DFT results

When Hf4PtZn (Cmmm, orthorhombic) is calculated with hybrid DFT (HSE06), the average volume per atom is 19.7 Å3/atom.

When Ba2N2Br (C2/c, monoclinic) is calculated with hybrid DFT (HSE06), the average volume per atom is 25.1 Å3/atom.

When rhombohedral LaFeO3 is calculated with PET-OMat-S (machine-learned potential), the average volume per atom is 12.5 Å3/atom. Measurements on LaFeO3 (Pnma) find a volume of 12.10 Å³/atom (50 K, diffraction).

When CuTlTe2 (I-42d, tetragonal) ((001) biaxial strain, ε = -1%) is calculated with PET-MAD-S 1.6 (machine-learned potential), the average volume per atom is 31.1 Å3/atom.